## CuNi [No. 187], superlattice with 1/1 periodicity
DFT-LDA results
calculated E_g: 0.0 eV

## Cu₂C₂N₂SeS [No. 7], superlattice with 2/2 periodicity
HSE results
calculated E_g: 3.3 eV

## TaMo₂ [No. 227]
r²SCAN results
calculated E_g: 0.0 eV

## Ni₂B [No. 140]
SOGGA11 results
calculated E_g: 0.0 eV
measured: band gap 0 eV (metallic, no gap)

## CuAgC₄N₆ [No. 38], superlattice with 2/2 periodicity
r2SCAN+D3(BJ) results
calculated E_g: 2.5 eV

## NaLiTa₂O₆ [No. 146], superlattice with 1/1 periodicity
HSE results
calculated E_g: 5.0 eV

## KRbGd₂Se₂S₂ [No. 10], superlattice with 1/1 periodicity
LC-ωPBE results
calculated E_g: 7.2 eV

## Cu₃AsSe₄ [No. 215]
HSE results
calculated E_g: 0.0 eV
measured: Cu3AsSe4 (I-42m): band gap 0.88 eV (298 K)

## CdHgMg₄S₂Te₃Se [No. 8], superlattice with 2/2 periodicity
TASK results
calculated E_g: 1.7 eV

## L12 Pt3Ag [Pm-3m]
DFT-LDA results
calculated E_g: 0.0 eV

## Ti₄GeC₂P [No. 187]
GGA-PBEsol results
calculated E_g: 0.0 eV

## SnPbO2 [Pmm2], 3 + 3 superlattice
HSE06+D3(BJ) results
calculated E_g: 0.6 eV

## Cs3RbK2Bi2 [P3m1]
r²SCAN results
calculated E_g: 0.3 eV

## zircon ScVO₄
SCAN results
calculated E_g: 3.1 eV
measured: optical gap 3.49 eV (77 K, lowest band of the luminescence excitation spectrum)

## SrCaMo₂O₈ [No. 82], superlattice with 1/1 periodicity
DD-r2SCANH results
calculated E_g: 6.2 eV

## ZnSnTe₂ [No. 166], superlattice with 2/2 periodicity
HSE results
calculated E_g: 0.0 eV

## Zn₂VSe₂S₂ [No. 5], superlattice with 1/1 periodicity
SCAN results
calculated E_g: 0.0 eV

## MoW [No. 129], superlattice with 2/2 periodicity
GGA-PBEsol results
calculated E_g: 0.0 eV

## Ca₂LaGeN [No. 123]
MVS results
calculated E_g: 0.0 eV

## Mg2Si [Fm-3m]
MN12-SX results
calculated E_g: 0.6 eV
measured: band gap 0.77 eV (cubic)

## SnGeO₄ [No. 65]
WC results
calculated E_g: 1.0 eV

## NaCl-type CdS
HSE03 results
calculated E_g: 1.0 eV
measured: CdS (wurtzite, P63mc): band gap 2.41 eV (300 K)

## Ba₄SbBiO [No. 107]
r²SCAN results
calculated E_g: 0.9 eV

## Ca₂VO₃ [No. 164]
HSE results
remark: not the ground state
calculated E_g: 2.1 eV

## CsRbAgCuTe₂ [No. 156], superlattice with 1/1 periodicity
GGA-PBEsol results
calculated E_g: 0.4 eV

## BaCa₂Zn₂In₂ [No. 166]
HSE results
calculated E_g: 0.0 eV

## NiPtO4 [P-3m1], 1 + 1 superlattice
HISS+SOC results
calculated E_g: 2.0 eV

## TiNi2Pt2 [P2/m], 1 + 1 superlattice
HSE results
calculated E_g: 0.0 eV

## CaRhSiN [No. 129]
PBEsol+DMFT results
calculated E_g: 0.0 eV

## ZnSiPSb [No. 9]
GGA-PBEsol results
calculated E_g: 0.8 eV

## MgCdTe₂ [No. 47], superlattice with 3/3 periodicity
r²SCAN results
calculated E_g: 0.0 eV

## GaSe, sheet, two layers, parallel, Se over a deeper Se
DFT-LDA results
calculated E_g: 1.3 eV